[r²SCAN+rVV10] Ti₃As₄ (space group I4̄3d, no. 220): volume = 17 Å³ per atom
[r2SCAN] TiAlSi₂C₃N (space group P3m1, no. 156): volume = 10 Å³ per atom
[r2SCAN] Nb₆Sb₂H (space group P4̄m2, no. 115): volume = 17 Å³ per atom
[r²SCAN+rVV10] SnSi₂S₆ (space group Ibam, no. 72), NSP calculation: volume = 26 Å³ per atom
[r²SCAN+rVV10] Ru2AgP3 (space group P21/m), no spin: volume = 15 Å³ per atom
[r2SCAN] Sr₄CaSi₂ (space group C2/m, no. 12): volume = 35 Å³ per atom
[r2SCAN] Fe₄Os (space group I4/mmm, no. 139): volume = 12 Å³ per atom
[r2SCAN] Li₃BaHoO₄ (space group P2₁/m, no. 11): volume = 14 Å³ per atom
[r2SCAN] Li₂Mn₂GaTe₅ (space group C2, no. 5): volume = 31 Å³ per atom
[r²SCAN+U] LaCuO₃ (space group C2/m, no. 12): volume = 14 Å³ per atom [measured: LaCuO3 (P4/mmm): volume 11.59 Å³/atom (diffraction)]
[r²SCAN+rVV10] La₂ZnZrO₆ (space group P2₁/c, no. 14): volume = 13 Å³ per atom
[r²SCAN+rVV10] IrMoO₅ (space group P2₁/c, no. 14): volume = 11 Å³ per atom
[r2SCAN] BaCr2SnS5 (space group P-1): volume = 25 Å³ per atom
[r2SCAN] Co₈Ni₅ (space group R3̄m, no. 166): volume = 11 Å³ per atom
[HSE06] Li4Mn(PO4)P (space group P-421m): volume = 12 Å³ per atom
[r2SCAN] InIrO (space group P1, no. 1): volume = 15 Å³ per atom